We ran r2SCAN on a neutral H interstitial in La2FeAlO6 [R-3] (40-atom cell) (remark: not the ground state) and found that its maximum host-atom displacement is 0.369 angstrom. We ran Stillinger-Weber (force field) on Zn2Hg2SeTe2S [P1] and found that its bulk modulus B is 61 GPa. We ran r²SCAN+SOC on Pd_Rh in Rh3W [P63/mmc, no. 194] (sublattice concentration 1/18) (remark: doubtful: it includes the strain energy of another functional's geometry) and found that its substitution energy E_sub is 0.55 eV. We ran r2SCAN on the (010) facet of NbP2 (niobium diphosphide) [C2/m, no. 12] (6.5 Å thick) and found that its mean nearest-neighbour (NN) spacing is 2.380 angstrom, its film thickness measured between the outermost atomic centers is 4.960 angstrom and its min. internuclear distance is 2.151 angstrom. When the (110) surface of Na4GaI5 [C2/m] (8.6 Å film) is calculated with r2SCAN, the valence band maximum below the vacuum level is 5.56 eV. When the (100) facet of Hg3SnS4 [I-42m, no. 121] (9.0 Å thick) is calculated with r2SCAN, the mean nearest-neighbour (NN) spacing is 2.430 angstrom, the film thickness measured between the outermost atomic centers is 8.903 angstrom and the min. internuclear distance is 2.336 angstrom. When Au substituting for Pd (site 2 of 3) in Hf4RhPd3 [Pm] (1 in 12) is calculated with r2SCAN, the a-axis lattice constant is 5.410 angstrom, the cell length b is 4.403 angstrom, the c-axis length is 6.171 angstrom, the mean distance between the dopant and its 11 nearest neighbours is 2.926 angstrom and the volume change per atom is 0.501 %. When the (11-20) surface of SrRuFeO6 [P312] (10.1 Å film) is calculated with WC (remark: doubtful), the E_vac − EF is 5.44 eV. We ran PBEsol on AlCuCoIr [F-43m, no. 216] and found that its electronic DOS in a window of about ±0.2 eV centered on the Fermi energy is 1.044 states/eV per atom, its mean carrier speed at the Fermi energy is 2.736 10⁵ m/s, its spin polarisation in the vicinity of the Fermi level is -60.42 %, its GH is 78.52 GPa, its Young's modulus (Voigt–Reuss–Hill average) is 210.0 GPa and its elastic stiffness coefficient c11 is 256.0 GPa. When Lu_W (12-fold site) in β-tungsten (sublattice concentration 1/32) is calculated with WC, the electronic DOS in a window of about ±0.4 eV centered on the Fermi energy is 0.543 states/eV per atom. When Co2RhHf3 [P4/mmm, no. 123] is calculated with PBEsol, the volume per atom is 15.7 A^3/atom. We ran r²SCAN+D4 on the (110) facet of TlFrCl3 [Fm-3m, no. 225] (11.7 Å thick) and found that its γ_surf is 0.20 J m⁻². When BiSF [P63mc, no. 186] is calculated with r2SCAN, the a-axis lattice constant is 4.043 angstrom and the c-axis length is 9.227 angstrom. When the (11-20) surface of LaYAsSb [R3m] (6.5 Å film) is calculated with PBEsol, the E_vac − EF is 3.67 eV. We ran r2SCAN on H_N (site 1 of 3) in Nb2HfN3 [P-6m2, no. 187] (sublattice concentration 1/24) and found that its electronic DOS in a window of about ±0.4 eV centered on the Fermi energy is 0.294 states/eV per atom. We ran r2SCAN on neutral Te_Ge (site 5 of 6) in SnGe6STe6 [Cm, no. 8] (cell size N_atoms = 42) and found that its average nearest-neighbor outward relaxation at the defect site is 0.163 angstrom and its maximum host-atom displacement is 0.429 angstrom. We ran HSE06 on Co_Pd in Sn2CuPdLa [Cmme, no. 67] (sublattice concentration 1/6) and found that its electronic DOS in a window of about ±0.4 eV centered on the Fermi energy is 0.352 states/eV per atom. When the (010) facet of orthorhombic silver gallium sulfide (7.9 Å thick) is calculated with r²SCAN+D3(BJ)-ATM, the computed bandgap energy is 2.24 eV. In experiments on AgGaS2 (Pna21), the band gap is 2.7 eV (nanostructure, 295 K, optical absorption). When an atomically thin sheet of MoWS3Se [Cm, no. 8] (3-layer stack) is calculated with HSE06+D3(BJ), the computed bandgap energy is 0.97 eV. When Cl_Se in a sheet of Pd2Te2SeS (sublattice concentration 1/4) is calculated with HISS, the electronic DOS in a window of about ±0.4 eV centered on the Fermi energy is 0.268 states/eV per atom. We ran PET-OMat-S (machine-learned potential) on Mo4W2NbTa2 [C2/m, no. 12] and found that its bulk modulus B is 240 GPa. When GaBiO3 [P21/c, no. 14] is calculated with HSE06, the computed bandgap energy is 4.15 eV. When Ag_Cu in GaCuMn [P63/mmc, no. 194] (sublattice concentration 1/12) is calculated with PBEsol, the substitution energy E_sub is 0.76 eV. We ran PBEsol on neutral Ga_In (site 4 of 7) in GaIn7P7Sb [Cm, no. 8] (32 atoms per supercell, pure elements as reference) and found that its ΔEf is -0.43 eV. We ran MEAM (force field) on the (001) facet of Pt3Co4 [I4/mmm, no. 139] (12.5 Å thick) and found that its γ_surf is 2.22 J m⁻². We ran vdW-DF2 on AgPtLa2Mg4 [Amm2, no. 38] and found that its computed bandgap energy is 0.00 eV. When Mo_Mg in ilmenite-type magnesium metagermanate (sublattice concentration 1/8) is calculated with PBEsol+U (remark: doubtful: the moment doesn't fit the electron count, so bands are partly filled on this k-mesh), the net spin magnetic moment per cell is 2.518 Bohr magnetons and the max. atomic spin moment ms is 2.485 Bohr magnetons. When a neutral H interstitial in K2RuF2Cl4 [C2/m] (36-atom cell, from the pure elements) is calculated with HSE06 (remark: doubtful: it includes the strain energy of another functional's geometry), the ΔEf is 2.38 eV. When Ag2HgGeSe3Te [Cm] is calculated with r2SCAN, the min. internuclear distance is 2.380 angstrom. We ran rev-vdW-DF2 on Y2Ni2Cu3 [C2/m] and found that its computed bandgap energy is 0.00 eV. When the (11-20) facet of CaAl2Si2-type Mg2BaAs2 [P-3m1, no. 164] (6.7 Å thick) is calculated with HSE06, the valence band maximum below the vacuum level is 4.17 eV. We ran optB88-vdW on Sn_Ge (site 1 of 3) in SiGe [P-6m2, no. 187] (sublattice concentration 1/24) and found that its computed largest gap near EF is 0.254 eV and its computed HOMO-LUMO gap is 0.254 eV. Experimentally, Si0.5Ge0.5 (alloy, amorphous) has an optical gap of 1.45 eV (film, hydrogenated a-Si,Ge:H, about 50 at.% Ge, glow discharge, Tauc plot).